{"compound": "Si2CSn", "space_group": "Cm, monoclinic", "method": "r2SCAN meta-GGA", "atomic volume [Å³ per atom]": 17.3}
{"compound": "LuVAs2Cl2", "space_group": "Pm", "method": "PBE+D3(BJ)", "atomic volume [Å³ per atom]": 22.9}
{"compound": "NaLiPtH4", "space_group": "I-4m2, tetragonal", "method": "r2SCAN meta-GGA", "atomic volume [Å³ per atom]": 11.3}
{"compound": "15R-ZnS", "space_group": "R3m", "method": "DFT (PBEsol)", "atomic volume [Å³ per atom]": 19.2, "experiment": "volume 19.85 Å³/atom (15-layer polytype, diffraction)"}
{"compound": "rock-salt AgCl", "space_group": "Fm-3m", "method": "MACE-MPA-0 (machine-learned potential)", "atomic volume [Å³ per atom]": 22.3, "experiment": "volume 21.33 Å³/atom (diffraction)"}
{"compound": "zinc-blende indium(III) antimonide", "space_group": "F-43m, cubic", "method": "DFT (PBEsol)", "atomic volume [Å³ per atom]": 34.5, "experiment": "volume 33.85 Å³/atom (diffraction)"}
{"compound": "LuRu3B2", "space_group": "P6/mmm, hexagonal", "method": "r2SCAN meta-GGA", "atomic volume [Å³ per atom]": 12.9, "experiment": "volume 12.88 Å³/atom (diffraction)"}
{"compound": "α-Ti", "space_group": "P63/mmc", "method": "DFT (PBE)", "atomic volume [Å³ per atom]": 17.3, "experiment": "volume 17.66 Å³/atom (diffraction)"}
{"compound": "post-perovskite calcium iridate", "method": "DFT (PBE)", "atomic volume [Å³ per atom]": 11.7, "experiment": "volume 11.34 Å³/atom (diffraction)"}
{"compound": "In2ScAlN4", "space_group": "P2/m", "method": "PET-OMat-S+D3(BJ) (machine-learned potential)", "atomic volume [Å³ per atom]": 11.3}
{"compound": "TaRu2Al", "space_group": "P4/mmm, tetragonal", "method": "DFT (PBE)", "atomic volume [Å³ per atom]": 14.8}
{"compound": "stishovite (silicon dioxide)", "method": "SevenNet-l3i5+D3(BJ) (machine-learned potential)", "atomic volume [Å³ per atom]": 7.9, "experiment": "volume 7.75 Å³/atom (diffraction)"}